vdW-DF3-opt1 predicts that C18H10F2N2O4 [P-1] (pressure: 3 GPa) has an atomic volume of 9 Å3/atom. Measurements on C18H10F2N2O4 (P-1) at ambient pressure find a volume of 10.92 Å³/atom (293 K, diffraction).
DFT (r2SCAN) gives aluminum tantalum carbide (Al2TaC2) [Immm] (pressure: 3 GPa) a theoretical E_gap of 0.0 eV.
hybrid DFT (HSE06) predicts that lead mercury telluride (PbHg6Te7) [R3m] has a theoretical E_gap of 0.3 eV.
PBE+U gives Li6 Mn5 O12 Sb1 [C2/m] a formation energy of -2.1 eV/atom.
hybrid DFT (HSE06) gives Mo3Co2Ni intermetallic [P-6m2] (at the lattice parameters of Mo3Ru2Ni) a theoretical E_gap of 0.0 eV.
OFR2 predicts that Fe5Ir [P4/mmm] has an atomic volume of 12 Å3/atom.
hybrid DFT (HSE06) predicts that AgInAl2Te4 [I-4] (remark: doubtful: it includes the strain energy of another functional's geometry) has a formation energy of -0.4 eV/atom.
rev-vdW-DF2 gives Bi2Se2Te [R3m] (+2% biaxial strain in the (0001) plane) an atomic volume of 31 Å3/atom. Experiment gives unstrained Bi2Se2Te (R-3m) a volume of 29.43 Å³/atom (diffraction).
DFT (r2SCAN) predicts that sudburyite (PdSb) has a theoretical E_gap of 0.0 eV. When it is measured, the band gap is 0 eV (B8_1, a metal, no gap).
AM05 gives Y2TeS [R-3m] a density of states within about 0.2 eV of the Fermi energy of 0.369 states/eV per atom and a mean magnitude of the group velocity on the Fermi surface of 3.675 10⁵ m/s.
DFT-LDA gives Bi1 S2 Sb5 Te7 [Cm] (remark: doubtful: it includes the strain energy of another functional's geometry) a formation energy of -0.1 eV/atom.
DFT (r2SCAN) predicts that VAu [P21/m] has a bulk modulus B of 171 GPa.
r2SCAN+rVV10 predicts that Bi2 Ga1 Sb1 Te6 [Pm] (Pm configuration, 30% heteroatomic pairs) has a density of states within about 0.4 eV of the Fermi energy of 0.171 states/eV per atom.
DFT (PBEsol) predicts that Y3Co7Au2 [R-3m] has a density of states within about 0.4 eV of the Fermi energy of 1.171 states/eV per atom, a spin polarization near the Fermi level of -54.28 % and a maximum local spin moment of 1.268 μ_B.
LDA+U gives PbCa2CuSi2O8 [P-3m1] a total magnetic moment per atom of 0.1 μB per atom.
vdW-DF-cx predicts that lutetium chromium boride (LuCrB4) [Cmmm] (at the lattice parameters of ScCrB4) has a density of states within about 0.4 eV of the Fermi energy of 0.217 states/eV per atom.